Simulation summary

A neutral vacancy on the copper sublattice (V_Cu) in ZrCu2MgC2 in P4/mmm (vs. pure elements, 24 atoms/cell) was studied in RPBE (remark: doubtful: it includes the strain energy of another functional's geometry), where its defect formation energy equals 1.59 eV.
Within DFT-PBE, bcc sodium is found to have a lattice constant a of 4.179 Å, a density of 1.046 g/cm³, a mean distance to the nearest neighbour of 3.620 Å and a mean distance from Na to its 8 nearest neighbours of 3.620 Å. In experiments on it, a = 4.23 Å (bcc, near the 23 K martensitic transition) and the density is 971 kg/m³, or 0.971 g/cm³ (293 K).
The (010) surface of Mg2HgZnO4 in Amm2 (15.9 Å film) was studied in PBE+D3, where its calculated smallest direct gap equals 0.603 eV.
Neutral antisite scandium on the indium sublattice (Sc_In) in ordered Sc0.5In0.5N in R-3m (vs. pure elements, 28 atoms/cell) was studied in DFT (r2SCAN) (remark: doubtful: it includes the strain energy of another functional's geometry), where its defect formation energy equals -4.43 eV.
Zn substituting for Al (site 2 of 3) in Al3GaO6 in R3 (1 in 12) was studied in vdW-DF-cx (remark: doubtful: it includes the strain energy of another functional's geometry), where its substitution energy equals 5.95 eV.
Aluminum substituting for germanium (Al_Ge) (site 3 of 3) in ordered Ge1.5Si1.5N4 in Pm (8.33% Al-doped) was studied in DFT-PBE (remark: doubtful: the moment doesn't fit the electron count, so bands are partly filled on this k-mesh), where its calculated widest gap near the Fermi level equals 3.055 eV and its calculated gap between filled and empty levels equals 0.000 eV.
bismuth oxyselenide in Fmmm was studied in rev-vdW-DF2, where its volume equals 18.7 Å³/atom. Measurements on Bi2O2Se (I4/mmm) find a volume of 18.49 Å³/atom (diffraction).
Within DFT-PBE, cadmium substituting for gallium (Cd_Ga) in a sheet of Al3Ga2InTe6 (1/6 substitution) (remark: doubtful) is found to have a net spin moment of the cell of 0.996 μB.
Within MEAM (force field), the (110) facet of aluminum nitride in F-43m (9.3 Å slab) is found to have a surface energy of 1.80 J/m2.
Within DFT-PBE, the (100) facet of GaNi2Sb in Pmn2_1 (3.7 Å slab) is found to have a work function of 4.43 eV.
Within WC, the (110) facet of FeVSb in F-43m (4.1 Å slab) (remark: doubtful: it includes the strain energy of another functional's geometry) is found to have a surface energy of 1.99 J/m2.
Within B3LYP, the (010) surface of AlTaN2O in Cc (6.1 Å film) is found to have a calculated smallest direct gap of 2.635 eV.
Lead substituting for sodium (Pb_Na) in NaIO2F2 in Cmcm (1/4 substitution) was studied in SevenNet-0 (machine-learned potential), where its substitution energy equals 1.17 eV.
Indium substituting for germanium (In_Ge) (site 1 of 2) in YGe2NbO8 in I-4 (1/4 substitution) was studied in DFT (LDA) (remark: doubtful: it includes the strain energy of another functional's geometry), where its substitution energy equals 1.95 eV.
Nitrogen substituting for oxygen (N_O) (next to 2 La, 2 Lu and 1 Y) in LuYLa2O6 in Pm (1/24 substitution) was studied in DFT-PBEsol, where its net spin moment of the cell equals 1 μB and its largest spin moment on one atom equals 0.806 μB.
Within DFT-PBEsol, a slab model of the (100) surface of sodium hydrosulfide (film thickness ~11 Å, plane indexed on the ordered lattice, Ag replacing the outermost Na atoms) is found to have a height between the outermost atoms of 9.352 Å and a distance from a replaced site to the nearest atom of the rest of the film of 2.453 Å.